First-principles data

Cu$_{2}$NiF$_{6}$ in C2/m / r2SCAN+U (remark: without LO-TO splitting) / maximum zone-center phonon frequency (no LO-TO splitting) 532 cm^-1
KNaNbOF$_{5}$ in P4/nmm / r2SCAN meta-GGA (remark: without LO-TO splitting) / maximum zone-center phonon frequency (no LO-TO splitting) 979 cm^-1; vs measured: highest zone-centre phonon = 975 cm⁻¹ (ATR infrared spectroscopy)
ordered MgSn$_{0.5}$Si$_{0.5}$P$_{2}$ in I$\bar{4}$ / r2SCAN meta-GGA (remark: without LO-TO splitting) / maximum zone-center phonon frequency (no LO-TO splitting) 461 cm^-1
CoMn$_{2}$O$_{6}$ in C2/m / r2SCAN+U+rVV10 (remark: without LO-TO splitting) / maximum zone-center phonon frequency (no LO-TO splitting) 659 cm^-1
SrIrGe$_{3}$ in I4mm / r2SCAN meta-GGA (remark: without LO-TO splitting) / maximum zone-center phonon frequency (no LO-TO splitting) 234 cm^-1
LiVPO4 in Cmcm / r2SCAN+U (remark: without LO-TO splitting) / maximum zone-center phonon frequency (no LO-TO splitting) 1143 cm^-1
BaYAuTe$_{2}$S in Cmcm / r2SCAN+rVV10 (remark: has imaginary modes; without LO-TO splitting) / maximum zone-center phonon frequency (no LO-TO splitting) 219 cm^-1
Ag$_{2}$RhF$_{8}$ in C2/m / PBEsol+U (remark: without LO-TO splitting) / maximum zone-center phonon frequency (no LO-TO splitting) 571 cm^-1